PbLa2Si2 [Cmmm] by r²SCAN+rVV10 → magnetic moment per atom 0.00 μB/atom
cadmium orthosilicate [Pnma], temperature: 300 by HSE06 → phonon thermal conductivity along c at 300 K from Boltzmann transport calculations with the HSE06 hybrid functional 3.37 W/mK
UCaSr2O6 [P21/c] by r2SCAN → ρ 5.98 g/cc, E_compound − E_competing phases -18 meV atom⁻¹, atomisation energy per atom 6.21 eV/atom
Rh4Mg3B2 [P2/m] by r2SCAN → volume per atom 13.0 Å3/atom
InMg2CuS4 [I-42m] by HSE06 → calculated minimum direct band gap 2.44 eV
Pt4Ba3As4 [Immm] by r2SCAN → volume per atom 22.8 Å3/atom
Sn2Li2Se3 [C2/c] by a fit to the RPA's screening (on r²SCAN's bands) → inverse screening length 1.13 Å⁻¹
ZnAg2GeSeS3 [Cm] by r2SCAN → bulk elastic modulus 63 GPa
AuPd4B [C2/m] by r2SCAN → volume per atom 14.3 Å3/atom
CdMgTeSe [R3m] by r²SCAN+rVV10 → lattice contribution to the thermal conductivity at 300 K, maximized over direction (Boltzmann equation, r2SCAN functional) 7.02 W/mK
CsLiCrO4 [P21/c], (010) surface, no spin by r2SCAN → E_surf 0.30 J m⁻²
Fe2Y2Ba4O11 [Pmc21] by r²SCAN+U → maximum on-site magnetic moment 3.23 Bohr magnetons, μ_0M_s 0.00 T, energy of the lowest non-ferromagnetic order relative to the ferromagnetic state -2 meV per magnetic atom
Cs7O2I3 [Cmmm] by r²SCAN+rVV10, averaged at 300 K → ⟨mh*⟩ 1.19 m₀
Nb6RhPd [P4/mmm] by r2SCAN → principal plasma energy ratio ħω_p,mid/ħω_p,max 1, solar-weighted absorptance of a planar surface 30 %, daylight transmittance at a film thickness of 10 nm 9 %, −ε′/ε″ (633 nm) 0.37, optical reflectance for 633 nm light 74 %, polarised reflectance contrast ΔR at 633 nm 0 points
GeV4Se8 [I-4m2] by r2SCAN → enthalpy of formation -0.84 eV/atom
chalcopyrite zinc tin arsenide by strained cells' stresses (r²SCAN+rVV10) → longitudinal elastic stiffness given to AMSET 113 GPa
Zr3NbO [P4/mbm] by r2SCAN → magnetic moment per atom 0.00 μB/atom
Bi2MgSr [I4/mmm] by r2SCAN → magnetic moment per atom 0.00 μB/atom
LiZnPO4 [Pna21], (011) surface by r2SCAN (remark: may be polar) → E_surf 0.82 J m⁻²
Fe2Sr3O5 [Immm] by r2SCAN → maximum on-site magnetic moment 3.30 Bohr magnetons, μ_0M_s 0.00 T, energy of the lowest non-ferromagnetic order relative to the ferromagnetic state -121 meV per magnetic atom [observed: ordered moment = 2.76 μB (for Fe, at 1.4 K, by neutron diffraction, on a powder)]
ErFe2Co2B [Cmm2] by r2SCAN (remark: 4f moments left out) → maximum on-site magnetic moment 2.47 Bohr magnetons, μ_0M_s 0.00 T, magnitude of the spin polarization at the Fermi level 0.00 %, energy of the lowest non-ferromagnetic order relative to the ferromagnetic state -19 meV per magnetic atom
CaSr2BN3 [P4/mmm] by AMSET without the carriers' screening of phonons (r²SCAN's bands fitted to HSE06's, with spin-orbit coupling) → AMSET hole drift mobility at T = 900 K 2 cm²/(V s), AMSET power factor S²σ at optimal hole doping at 900 K 3.9 μW/(cm K²), AMSET thermopower at 900 K for 10¹⁹ cm⁻³ hole doping 493 μV/K, dimensionless figure of merit at 900 K, optimized over hole concentration, for an assumed phonon thermal conductivity 0.30, AMSET hole mobility along the second-best axis at 900 K 3 cm²/(V s), polar optical phonon scattering rate of holes in the pure crystal at 900 K 964.3 per ps
SnHgCu2Te3Se [Cm] by Boltzmann equation in r²SCAN → mean relative phonon linewidth at 300 K (r2SCAN) 3.2 %
TiBi2O5 [Cmc21] by r²SCAN+rVV10 → ρ 7.54 g/cc, E_compound − E_competing phases 32 meV atom⁻¹, atomisation energy per atom 5.15 eV/atom
orthorhombic dicalcium silicide by evGW0 → calculated energy gap 0.99 eV [observed: band gap = 0.9 eV (298 K)]
Cd4BeS5 [I-4], gap: HSE06, wavelength: 589, thickness: 30 by r2SCAN → calculated Kane energy at the minimum direct band gap 8.70 eV
Zr3Ba4O10 [I4/mmm] by r²SCAN+rVV10 → maximum acousto-optic figure of merit M2 for longitudinal waves 0.80 10⁻¹⁵ s³/kg, Brillouin figure (n⁷p²/ρv)_max 41.5 10⁻⁹ m² s/kg, pressure coefficient of the mean refractive index 1.17 10⁻³ per GPa, largest stress-optical coefficient 2.96 per TPa
Zn2MgTe3 [Cc], temperature: 300, mass of: Mg, mass: 65.4 by Boltzmann equation in the hybrid HSE06, with Mg's mass set to 65.4 → 4ph share of the total scattering rate of heat-carrying phonons at 300 K (HSE06 phonon BTE, mass substitution on one element) 17.2 %, phonon mean free path at 50% cumulative lattice thermal conductivity at 300 K (BTE, HSE06, one element's mass changed) 272.6 nm, κL along a at 300 K (HSE06 BTE, one element's mass changed) 11.26 W/mK, HSE06 phonon thermal conductivity in the b direction at 300 K from Boltzmann transport theory with one element's mass artificially altered 10.41 W/mK, κ_lat,c (300 K, BTE, HSE06, mass substitution on one element) 11.10 W/mK
Pd3S [Cmcm] by r²SCAN+rVV10 → volume per atom 15.5 Å3/atom
D022-TiGa3 [I4/mmm] by r2SCAN → avg. imaginary dielectric constant from band-to-band transitions (800–2500 nm) 16.5, ⟨σ_abs⟩/V over the 700–1350 nm band for a small sphere in H₂O 4.5 μm² per μm³, ⟨σ_abs⟩/V over the 400–700 nm band for a small sphere in H₂O 7.4 μm² per μm³
YGaTeO6 [P-31c] by HSE06 → volume per atom 12.2 Å3/atom
AlBiTeO6 [P312] by Boltzmann equation in r²SCAN → r2SCAN BTE coherent share of κ_lat at 300 K 2.94 %, ratio of maximum to minimum directional lattice thermal conductivity at 300 K from the Boltzmann transport equation with the r2SCAN functional 1.37, 300 K lattice thermal conductivity (LTC) in the lowest-κ direction from r2SCAN Boltzmann transport calculations 5.34 W/mK, mean relative spectral width of the phonon modes at 300 K from Boltzmann transport theory at the r²SCAN level 1.20 %, average lattice thermal conductivity at 300 K from the Boltzmann transport equation with r2SCAN 6.67 W/mK